Simulation summary

LaRhSb (P63/mmc) was studied in r²SCAN+rVV10, where its mean atomic volume equals 24.8 Å^3/atom.
Li2CaMg2Si2 (R-3m) was studied in r²SCAN, where its mean atomic volume equals 19.8 Å^3/atom.
CuCr2O7·2H2O (P21/c) was studied in r²SCAN+U+rVV10, where its mean atomic volume equals 10.6 Å^3/atom. Experimentally, it has a volume of 11.31 Å³/atom (diffraction).
Yb2FeAl3 (R-3m) was studied in r²SCAN, where its mean atomic volume equals 19.0 Å^3/atom.
Within r²SCAN+rVV10, AuN2Te (P-1) is found to have a mean atomic volume of 25.8 Å^3/atom.
BaCu2P2Se6 (P-1) was studied in r²SCAN+rVV10, where its mean atomic volume equals 25.8 Å^3/atom.
Within r²SCAN+U, olivine-type LiFeAsO4 is found to have a mean atomic volume of 11.2 Å^3/atom.
Within r²SCAN, Ra3Y2MoO9 (P-3m1) is found to have a mean atomic volume of 15.9 Å^3/atom.
Within r²SCAN, SrCaHfTiO6 (F-43m) is found to have a mean atomic volume of 12.7 Å^3/atom.
La3Rh3Ga2 (Cmcm) was studied in r²SCAN, where its mean atomic volume equals 22.2 Å^3/atom.
Ca2MnN3 (P-1) was studied in r²SCAN, where its mean atomic volume equals 13.4 Å^3/atom.
Within r²SCAN, La5Ge2Sb (I4/mcm) is found to have a mean atomic volume of 31.2 Å^3/atom.
Within r²SCAN+rVV10, Fr2CoSe2 (Ibam) is found to have a mean atomic volume of 35.8 Å^3/atom.
Ba3PdSn3 (C2/m) was studied in r²SCAN, where its mean atomic volume equals 35.1 Å^3/atom.
Within r²SCAN, Zr5TaSb2 (I4/mcm) is found to have a mean atomic volume of 22.3 Å^3/atom.
Within r²SCAN, RbLiHo2O4 (Cmcm) is found to have a mean atomic volume of 14.3 Å^3/atom.
ordered Na0.75Li0.25Br (Cmmm) was studied in r²SCAN+rVV10, where its mean atomic volume equals 24.3 Å^3/atom.
ThCu4Al8 (I4/mmm) was studied in r²SCAN, where its mean atomic volume equals 15.4 Å^3/atom.
Within r²SCAN, ScMnNi4 (F-43m) is found to have a mean atomic volume of 12.7 Å^3/atom.
Within r²SCAN, RuRhInSn (Pmmm) is found to have a mean atomic volume of 16.5 Å^3/atom.
RbNaNpBr6 (P-31c) was studied in r²SCAN+rVV10, where its mean atomic volume equals 37.5 Å^3/atom.
Ba2CePuO6 (P21/c) was studied in r²SCAN, where its mean atomic volume equals 17.0 Å^3/atom.
Within r²SCAN+rVV10, C9H8BrIOSe (P21) is found to have a mean atomic volume of 13.0 Å^3/atom. In the lab, it shows a volume of 13.95 Å³/atom (293 K, diffraction).
Y3Ag5Al6 (Immm) was studied in r²SCAN, where its mean atomic volume equals 19.4 Å^3/atom.
Mg2Pt3Si2 (R3m) was studied in r²SCAN, where its mean atomic volume equals 15.7 Å^3/atom.
Within r²SCAN+U, NaCrAs2O7 (C2) is found to have a mean atomic volume of 12.0 Å^3/atom.
FeRu3 (Pmm2) was studied in r²SCAN, where its mean atomic volume equals 13.1 Å^3/atom.
Within r²SCAN+U+rVV10, C2H6KO10P2V2 (P-1) is found to have a mean atomic volume of 11.2 Å^3/atom. Experimentally, it has a volume of 11.66 Å³/atom (293 K, diffraction).
CsCu2IBrCl (P21/m) was studied in r²SCAN+rVV10, where its mean atomic volume equals 28.4 Å^3/atom.
Ta2PtSe7 (C2/m) was studied in r²SCAN+rVV10, where its mean atomic volume equals 22.4 Å^3/atom.
Na2AlBr5 (Cmcm) was studied in r²SCAN+rVV10, where its mean atomic volume equals 29.9 Å^3/atom.
Ti4SnC2Sb (P-6m2) was studied in r²SCAN, where its mean atomic volume equals 14.9 Å^3/atom.